DFT results

PBEsol predicts that the (0001) surface of Nb3Te4 [P63/m] (7.2 Å film) has a γ_surf of 0.97 J/m^2.
PBE+D3(BJ) gives L12 AuCu3(111) [Pm-3m] (thickness t = 6.6 Å) (remark: doubtful) a DOS within ~0.2 eV of E_F of 0.530 states/eV per atom.
PBE predicts that cubic PdSe2(001) (thickness t = 9.4 Å) has a work function φ of 4.85 eV. Experimentally, PdSe2 (puckered pentagonal layered, Pbca) has a work function of 4.88 eV (film, 20 layers, Kelvin probe force microscopy).
r²SCAN gives Si3CGe2 [Cm] a DOS within ~0.4 eV of E_F of 0.064 states/eV per atom.
PBE predicts that zinc-blende Sn0.5Ge0.5(110) (d_slab = 6.6 Å, hydrogen termination) has a calculated band-gap energy of 0.84 eV.
r²SCAN predicts that O replacing C (site 1 of 2) in Ta6AlSiC4 [P-6m2] (substituted fraction x = 1/16) has a lattice parameter along the a axis of 3.116 Å, a c of 18.59 Å, a mean dopant-site bond length (CN = 6) of 2.313 Å and a volume change per atom of 0.126 %.
PBEsol gives Tl2VCS [P-6m2] (remark: doubtful: it includes the strain energy of another functional's geometry) a formation energy per atom of 0.31 eV/atom.
MACE-MPA-0+D3(BJ) (machine-learned potential) gives MgSc3In3HfO12 [C2] a Debye temperature from elastic wave velocities of 320.5 K.
r²SCAN predicts that a neutral Sr monovacancy in Sr2ZrRuO6 [I4/m] (30-atom simulation cell) has an avg. 1NN radial relaxation around the defect (+ outward, − inward) of 0.057 Å and a maximum displacement of a host atom from its unrelaxed position of 0.266 Å.
PBE gives MnSi2 [I4/mcm] a mean atomic volume of 12.5 Å³ per atom.
r²SCAN gives Ga6P3Sb2As [Pm] a calculated band-gap energy of 0.54 eV.
r²SCAN gives wurtzite-stannite Li2CdGeS4 a harmonic mean of the directional hole effective masses of 0.839 m0.